Calculated properties

ordered Si0.5Ge0.5 (P6_3/mmc) by r²SCAN (remark: doubtful: it includes the strain energy of another functional's geometry) -> E − E(Cm) 451.4 meV/atom
CsCl-type MnHg (Pm-3m) by GGA-PBE (remark: not the ground state) -> magnetic moment per atom 1.96 μ_B/atom
Mo3ReS4Te4 (Pm), under an applied pressure of 0.5 GPa by r²SCAN+D3(BJ) -> longest center-to-vertex distance in the S coordination polyhedron 2.601 Å, relative volume change -1.139 %
ZrSn3S8 (R-3m) by GGA-PBE -> ΔHf -0.62 eV/atom
MnGa2Al (Fm-3m) by GGA-PBE (remark: not the ground state) -> ΔHf 0.15 eV/atom
Sr2ZrTiO6 (I4/m), (110) biaxial strain, ε = -1.5% by PET-OMat-S (machine-learned potential) -> total energy per atom referenced to zero strain 6.644 meV/atom, average in-plane stress (tensile positive) -5.506 GPa
ordered MoS1.5Se0.5 (P-6m2), P-6m2 ordering, 15% unlike pairs by PET-MAD-S 1.6+D3(BJ) (machine-learned potential) -> total-energy difference E − E(ordered P3m1) -0.242 meV/atom
zincblende GaN by GFN1-xTB (tight binding) -> shear sound speed (polycrystalline) 3.178 km s⁻¹, ΘD (elastic) 448.5 K [measured: GaN (P63mc): transverse speed of sound = 4.444 km/s (single crystal, average of measured single-crystal elastic constants); GaN (wurtzite, P63mc): Debye temperature = 600 K]
TaWRu2 (Pmmm), at 20 GPa by PW91 -> density of states N(E) averaged over approximately EF ± 0.2 eV 0.957 states/eV per atom, average vF 4.633 10⁵ m/s
MnCoAl2 (P4/mmm) by SevenNet-0 (machine-learned potential) -> average volume per atom 12.2 Å³/atom
SnPbSSe (Pm) by rev-vdW-DF2 -> average volume per atom 27.0 Å³/atom
Sn2Si3CGe4 (R3m), (0001) biaxial strain, ε = +3% by GGA-PBEsol -> average volume per atom 22.7 Å³/atom
GeSb2Te4 (R-3m), +1% (0001) biaxial strain, out-of-plane dimension fixed by WC -> calculated band gap Eg 0.00 eV
Ga4Te2SeS, freestanding sheet, uniaxial strain of -2% parallel to the shortest primitive vector by DFT-LDA -> electron affinity 3.92 eV
La2TiGaS6 (Fm-3m) by GGA-PBEsol -> ΔHf -1.36 eV/atom
MnFe2Pt9 (P4/mmm) by MACE-MPA-0 (machine-learned potential) -> average volume per atom 15.1 Å³/atom